Computed values

As measured, LaScO3 (Pnma) has a band gap of 6.0 eV (onset of optical conductivity). When orthorhombic LaScO3 (space group Pnma) (at the r²SCAN equilibrium geometry) is calculated with G0W0@r2SCAN, the theoretical E_gap is 6.9 eV.
When Bi2ZnB2O7 (space group Pba2) is calculated with r2SCAN+rVV10, the B_0 is 111 GPa.